Calculated properties

Task: estimate the PBEsol result for L12 Au3Ni in Pm-3m (at 2 GPa).
Answer: wavenumber of the lowest-lying optical phonon at the Brillouin zone centre (negative if imaginary) 94.15 1/cm

Q: What does LDA give for K2TaBiO6 in Fm-3m (remark: doubtful)?
A: The ε_∞ (isotropic average) is 5.667 and the n_avg (long-wavelength limit, mean over directions) is 2.381.

Task: estimate the PET-OMat-S+D3(BJ) (machine-learned potential) result for In2Ga5AlN8 in Cm (+4.5% biaxial strain in the (100) plane).
Answer: E_strained − E_unstrained 49.67 meV per atom and average in-plane normal stress (+ tensile, − compressive) 13.28 GPa

Q: What does HSE06@PBE give for Sr2ZrPbO6 in I4/m?
A: The calculated lowest direct band-gap energy E_dir is 4.114 eV.

Q: What does MACE-MPA-0 (machine-learned potential) give for vacancy-ordered double perovskite Cs2HfI6?
A: The mean atomic volume is 48.3 Å^3/atom.
Measurements on Cs2HfI6 (Fm-3m) find a volume of 43.46 Å³/atom (diffraction).

Task: estimate the LDA result for face-centered cubic Au.
Answer: elastic stiffness coefficient c44 38.17 GPa, VRH Poisson's ratio 0.438, speed of sound (longitudinal, polycrystalline) 3.420 km/s, aggregate shear-wave velocity V_S 1.132 km/s and θ_D from the mean sound velocity 150.6 K
In the lab, it shows a C44 of 42.4 GPa (cubic, single crystal, 298 K, adiabatic), a Poisson's ratio of 0.42 (fcc, as drawn), a longitudinal speed of sound of 3316 m/s, a transverse speed of sound of 1200 m/s (293 K, hard-drawn) and a Debye temperature of 165 K (low-temperature value).

Q: What does PBEsol give for Cs4HgP2 in R-3m?
A: The elastic stiffness coefficient c13 is 7.01 GPa, the elastic stiffness coefficient c33 is 32.59 GPa, the elastic stiffness coefficient c44 is 4.61 GPa, the VRH Poisson's ratio is 0.305, the speed of sound (longitudinal, polycrystalline) is 2.290 km/s and the aggregate shear-wave velocity V_S is 1.214 km/s.

Task: estimate the PBE result for Li2VNbO6 in P4/m (on the lattice of Li2TaNbO6) (remark: doubtful).
Answer: CBM effective mass 0.47 m_e

Task: estimate the r2SCAN result for KFe2As2 in I4/mmm (-4.5% uniaxial strain along [110]).
Answer: calculated band-gap energy 0.00 eV
Experiment gives unstrained KFe2As2 (I4/mmm) a band gap of 0 eV (a metal, no gap).

Task: estimate the PBE result for MoNbN2 in P4/mmm.
Answer: DOS within ~0.2 eV of E_F 0.609 states/eV per atom

Task: estimate the r2SCAN result for Zn5Se4Te in I-4m2.
Answer: cell length a 4.078 Å, length of lattice vector c 28.67 Å, calculated density 5.366 g/cm³, ⟨d_NN⟩ 2.480 Å, shortest Zn–X distance (X in the first shell) 2.464 Å and d_max from Zn to its first coordination shell 2.600 Å

Q: What does PBEsol give for CdZnS2 in P3m1 (+1% uniaxial strain along [0001])?
A: The cell length a is 3.926 Å, the length of lattice vector c is 6.597 Å, the calculated density is 4.563 g/cm³, the ⟨d_NN⟩ is 2.378 Å, the shortest Cd–X distance (X in the first shell) is 2.489 Å and the d_max from Cd to its first coordination shell is 2.522 Å.